First-principles data

| Crystal | Symmetry | System | Functional | Remark | Result | experiment |
|---|---|---|---|---|---|---|
| tetragonal intermetallic BaZnAl3 | I4mm, #107 | - | GGA-PBEsol | - | resistivity times mean free path, ρλ (in the basal plane) 15.96 10⁻¹⁶ Ω m²; resistivity times mean free path, ρλ (along c) 22.60 10⁻¹⁶ Ω m²; Poisson's ratio (Hill average) 0.209; longitudinal speed of sound in a polycrystal 5.118 km/s; transverse speed of sound in a polycrystal 3.103 km/s; elastic Debye temperature 364.4 K | - |
| In4AlSb4As | Imm2 | - | SevenNet-l3i5 (machine-learned potential) | - | shear modulus (Hill average) 14.50 GPa; Young's modulus (Hill average) 38.86 GPa; Poisson's ratio (Hill average) 0.340; Vickers hardness (empirical estimate) 2.189 GPa; longitudinal speed of sound in a polycrystal 3.409 km/s; transverse speed of sound in a polycrystal 1.676 km/s | - |
| monoclinic CaNb2O6 (calcium niobium oxide) | C2/m, #12 | -1% equibiaxial strain in (001) | HSE | - | calculated smallest direct gap 5.408 eV; energy relative to the unstrained cell 1.967 meV/atom; mean in-plane stress, positive in tension -2.286 GPa | - |
| rhombohedral intermetallic MnNi2Zn4 | R-3m, #166 | - | PBEsol+SOC | - | density of states within about 0.2 eV of the Fermi level 0.524 states/eV per atom; largest spin moment on one atom 3.392 μB; largest orbital moment on one atom, in size 0.015 μB | - |
| stannite ZnCu2SiTe4 | I-42m, #121 | +2.4% equibiaxial strain in (100) | r²SCAN | - | energy relative to the unstrained cell 6.890 meV/atom; mean in-plane stress, positive in tension 1.687 GPa | - |
| cubic intermetallic IrNi | Pm-3m, #221 | fixed IrAl cell | r²SCAN | - | mean distance to the nearest neighbour 2.592 Å; mean distance from the Ni site to its 8 nearest neighbours 2.592 Å | - |
| monoclinic NbTaCSe2 | C2/m, #12 | - | rVV10 | - | formation energy -0.75 eV per atom | - |
| NaLi2Sb | Fm-3m | - | r²SCAN | - | volume 19.7 Å³ per atom | - |
| NbSe2Cl2 | C2/m | - | optB88-vdW | - | lowest optical phonon at the zone centre (negative if imaginary) 69.06 cm⁻¹ | - |
| orthorhombic YInO3 (yttrium indium oxide) | Pnma, #62 | [001]–[010] shear strain: +2.25% | r²SCAN | - | static dielectric constant 37.3 | unstrained YInO3 (P63cm): static permittivity = 10 (295 K, impedance spectroscopy) |
| trigonal Zr3S4Se2 | P3m1, #156 | - | r2SCAN+D3(BJ) | - | volume 23.7 Å³ per atom | - |
| VRh | P4/mmm | - | MACE-MPA-0 (machine-learned potential) | - | lowest optical phonon at the zone centre (negative if imaginary) 118.5 cm⁻¹ | - |
| Na4H2O2BrCl | Pm | -3% uniaxial strain along [010] | HSE | - | calculated band gap 4.68 eV | - |
| tetragonal NbTaAu2Ag4S8 | P-4m2, #115 | -2% equibiaxial strain in (001) | GGA-PBEsol | - | calculated smallest direct gap 1.593 eV | - |
| PtN2 | Pa-3 | - | GGA-PBEsol | without LO-TO splitting | highest zone-center phonon frequency 914 cm⁻¹ | highest zone-centre phonon = 891 cm⁻¹ (Raman) |
| BaMgAsCl | P4/nmm | - | GGA-PBEsol | without LO-TO splitting | highest zone-center phonon frequency 283 cm⁻¹ | - |